DFT results

When tetragonal BeAs₂ (110) (space group No. 98) is calculated with r2SCAN (remark: may be polar), the surface formation energy is 0.76 J/m². We ran r2SCAN+rVV10 on monoclinic In₂Ag₂SeS₃ (space group No. 5) and found that its lattice contribution to the thermal conductivity at 300 K, maximized over direction (Boltzmann equation, r2SCAN functional) is 0.63 W/(m K). We ran r2SCAN on Cu2ZnGeTeSe3 (space group Cm) (remark: without scattering by electrons) and found that its κ_lat along the a axis at 300 K from the phonon Boltzmann equation in r2SCAN is 6.63 W/(m K), its b-axis lattice thermal conductivity at 300 K from the Boltzmann transport equation with r2SCAN is 6.45 W/(m K), its lattice thermal conductivity along the c axis at 300 K (BTE, r2SCAN) is 6.01 W/(m K), its κL (avg., isotopically pure, 300 K, r2SCAN-BTE) is 6.40 W/(m K) and its lattice contribution to the thermal conductivity at 300 K, maximized over direction (Boltzmann equation, r2SCAN functional) is 6.64 W/(m K). When trigonal Nb₄Sr₅O₁₅ (space group No. 164) (gap: own, wavelength: 450, height: 90) is calculated with MPB, on r2SCAN with the gap of HSE06, the smallest centre-to-centre separation of a waveguide pair at λ = 450 nm is 679 nm. Experimentally, VMnCuO4 (Cmcm) has a volume of 11.67 Å³/atom (293 K, diffraction). We ran self-consistent phonons (a learned potential corrected by r2SCAN+U, on DFT's structure as the potential relaxed it when warm) on orthorhombic VMnCuO₄ (space group No. 63) (temperature: 300) and found that its lowest static mode frequency ω_min of the superlattice at 300 K, calculated by SCPH using an interatomic potential corrected to r²SCAN+U is 40 cm^-1, its static ω of the softest unit-cell-doubling mode (SCPH, T = 300 K, ML potential corrected to r2SCAN+U) is 47 cm^-1, its static frequency of the lowest Γ-point optical phonon at 300 K (SCPH, r2SCAN+U-corrected potential) is 51 cm^-1, its anharmonicity measure σ at 300 K including zero-point motion (SCPH, r2SCAN+U-corrected potential) is 0.26, its volume per atom at 300 K from SCPH with an r2SCAN+U-corrected potential is 11.77 Å³/atom and its lattice vibrational free energy Fph(300 K) within SCPH (MLFF corrected to r2SCAN+U) is 28.3 meV/atom. We ran HSE06+D3 on Cu2BeSnTe4 (space group I-4) and found that its cell volume per atom is 25.7 Å³/atom. When rhombohedral Ni₄MgO₈ (0001) (space group No. 166) is calculated with r2SCAN+U, the surface formation energy is 1.10 J/m². When triclinic LiGeTe₂ (space group No. 2) is calculated with TASK, the calculated offset of the lowest direct gap above the band gap from the TASK meta-GGA is 0.16 eV. When ε-NiIn (space group P6/mmm) is calculated with r2SCAN, the total magnetic moment per atom is 0.00 μB/atom. When tetragonal MoIn₂O₆ (space group No. 136) is calculated with r2SCANh (remark: without LO-TO splitting), the highest-frequency Γ mode without LO–TO splitting is 833 cm^-1. We ran r2SCAN on hexagonal RuMnAs (space group No. 189) and found that its volumetric mass density is 8.66 g/cm^3, its decomposition energy ΔEd (compound minus competing phases) is -73 meV/atom, its atomisation energy per atom is 4.52 eV atom⁻¹ and its total density of states (TDOS) at EF is 0.20 per eV per atom. When orthorhombic Hf₄O (space group No. 64) is calculated with r2SCAN, the B0 is 146 GPa. We ran r2SCAN on rhombohedral HfScN₂ (space group No. 166) and found that its ΔHf is -2.11 eV atom⁻¹. We ran r2SCAN+rVV10 on Ba4As3 (space group I-43d) and found that its shear modulus is 15 GPa and its elastic modulus (E) is 40 GPa. When rhombohedral ordered Mg₀.₅Cd₀.₅Te (10-14) (space group No. 160) is calculated with r2SCAN, the surface formation energy is 0.44 J/m². In experiments on Cu16Mg6Si7 (Fm-3m), the volume is 13.63 Å³/atom (diffraction). When cubic Cu₁₆Mg₆Si₇ (space group No. 225) is calculated with r2SCAN, the cell volume per atom is 13.4 Å³/atom.